Calculated properties

When GeSi2O6 in No. 5 is calculated with PBEsol, the shortest O–X distance (X in the first shell) is 1.623 Å and the longest O bond length in the first coordination shell is 1.745 Å. We ran PBEsol on Pb2ScTaO6 (lead scandium tantalum oxide) in No. 25 (remark: doubtful) and found that its hole effective mass m_h* harmonically averaged over directions is 0.532 m_e. We ran PBEsol on RhCo3 in P-6m2 (+2.4% uniaxial strain along [0001]) and found that its V/N is 11.5 A^3/atom. We ran r2SCAN on PbSiCSn in P3m1 (remark: doubtful: it includes the strain energy of another functional's geometry) and found that its ΔE_f is 0.40 eV per atom. When Hf2ZrTiO8 in Cmm2 (-2% uniaxial strain along [100]) is calculated with PET-MAD-S 1.6 (machine-learned potential), the strain energy is 6.015 meV/atom and the longitudinal stress in uniaxial tension (+) or compression (−) is -8.082 GPa. We ran r2SCAN on AlIn2Sb3 in No. 156 and found that its C33 is 92.83 GPa, its C44 is 22.36 GPa, its ν (Hill average) is 0.275, its empirical Vickers hardness estimate is 3.832 GPa, its v_L (polycrystal) is 3.974 km/s and its S-wave velocity of the polycrystalline material is 2.214 km/s. When AlNi2W in No. 225 is calculated with PET-OMat-S (machine-learned potential), the bulk elastic modulus is 210 GPa. We ran r2SCAN on RuZrSr2O6 in No. 87 (-4.5% biaxial strain in the (001) plane, other dimensions held) and found that its spin polarization near the Fermi level is -100 %, its maximum local spin moment is 1.438 μB and its ⟨σ_∥⟩ (tension positive) is -21.66 GPa. When Sc4PbSrO8 in No. 38 is calculated with PBE, the electron effective mass is 0.89 m_e. When IrGe in No. 62 (+1% biaxial strain in the (001) plane, other dimensions held) is calculated with optB88-vdW, the DOS near E_F (about ±0.2 eV) is 0.576 states/eV per atom, the strain energy is 4.099 meV/atom and the ⟨σ_∥⟩ (tension positive) is 3.687 GPa. We ran PBE on CaB6 (calcium boride) in No. 221 (+1.6% biaxial strain in the (110) plane) and found that its V/N is 10.4 A^3/atom. In experiments on unstrained CaB6 (Pm-3m), the volume is 10.21 Å³/atom (diffraction). When HgCs2GeBr6 in No. 123 (-2% biaxial strain in the (001) plane) is calculated with PBEsol, the a is 5.375 Å, the unit-cell parameter c is 22.53 Å, the D_calc is 5.196 g/cm³, the mean nearest-neighbour distance is 2.913 Å, the shortest Hg–X distance (X in the first shell) is 2.692 Å and the longest Hg bond length in the first coordination shell is 3.027 Å.